[B3LYP] CdVO₃ (Cmcm, no. 63), starting from the Cmcm structure: maximum site-projected spin moment = 0.720 μ_B
[PBEsol] CdZnMn₄O₈ (F222, no. 22), +1.5% (001) biaxial strain: maximum site-projected spin moment = 3.064 μ_B, E_strained − E_unstrained = 2.556 meV/atom, mean in-plane stress σ∥ (positive = tensile) = 2.610 GPa
[vdW-DF-C09] BaMnAsCl (Cm, no. 8), +2.4% (001) biaxial strain: maximum site-projected spin moment = 4.186 μ_B, E_strained − E_unstrained = 6.956 meV/atom, mean in-plane stress σ∥ (positive = tensile) = 1.624 GPa
[r2SCAN] Rb₄MnNi₂O₆ (C2/m, no. 12): maximum site-projected spin moment = 3.590 μ_B
[r2SCAN] rhombohedral BiFeO3 (R3c): maximum site-projected spin moment = 4.000 μ_B [measured: ordered moment = 3.9 μB (for Fe, give or take 0.2, including the spin that spreads onto neighbouring oxygen, at 5 K, by inelastic neutron scattering, on a single crystal)]
[LDA+U] AuCrO₂ (C2/m, no. 12): maximum site-projected spin moment = 2.736 μ_B
[PBEsol] CoNi₃Cu₂Sn₂ (Pm, no. 6), +1.6% (010) biaxial strain (remark: doubtful): maximum site-projected spin moment = 0.448 μ_B
[LDA] Mn₂HfTiO₆ (R3, no. 146): maximum site-projected spin moment = 4.368 μ_B
[PBE+U] SrCoSi₂O₆ (C2/c, no. 15): maximum site-projected spin moment = 2.750 μ_B
[PBEsol] BaMnSb₂ (I4/mmm, no. 139): maximum site-projected spin moment = 3.618 μ_B [measured: ordered moment = 3.95 μB (for Mn, at 4 K, by neutron diffraction, on a single crystal)]
[LDA] InCrO₃ (R3c, no. 161), +1% (112̄0) biaxial strain: maximum site-projected spin moment = 3.023 μ_B [measured: unstrained InCrO3 (Pnma): ordered moment = 2.5 μB (for Cr, 1.5 K, neutron powder diffraction)]
[PBEsol+U] perovskite KNiF₃: maximum site-projected spin moment = 1.744 μ_B [measured: ordered moment = 2.2 μB (perovskite, for Ni)]